* MgRu₂Sn (Fm-3m, #225): r²SCAN volume 15.6 Å³ per atom
* Ba₂IrO₅ (P4/mmm, #123): r2SCAN+rVV10 volume 16.7 Å³ per atom
* LiCoO2 (C2/m): r²SCAN formation energy -1.71 eV per atom; vs measured: LiCoO2 (R-3m): formation enthalpy -679.6 kJ/mol (powder, 300 K)
* Mn₄NiBi₄ (P6₃/mmc, #194): r²SCAN magnetic moment 1.78 μB per atom
* SrB₂C₂ (P4/mbm, #127): r²SCAN computed band gap 0.00 eV
* Na₅Mn₂BiP₂ (Cmcm, #63): r2SCAN+rVV10 formation energy -0.56 eV per atom
* KYP2O6 (P-31c): r²SCAN magnetic moment 0.00 μB per atom
* Mn2Ni3Ge3 (P63/mcm): r²SCAN formation energy -0.20 eV per atom